| formula | space group | case | theory | remark | result | measured |
|---|---|---|---|---|---|---|
| RbICl2 | P63/mmc | - | HSE06 | - | computed band gap 3.43 eV | - |
| orthorhombic CrSi₂ | Fddd, #70 | +3% biaxial strain in the (001) plane | PBEsol | - | lowest optical phonon at the zone centre (negative if imaginary) 167.1 cm⁻¹ | - |
| monoclinic BaSrPtO₃ | C2/m, #12 | - | PBEsol | - | computed smallest direct gap 0.738 eV | - |
| ZrGeO4 | I41md | on the lattice of ZrPbO4 | HSE06 | without LO-TO splitting | top optical phonon 649 cm-1 | unstrained ZrGeO4 (I41/a): highest zone-centre phonon 802 cm⁻¹ (powder, Raman spectroscopy) |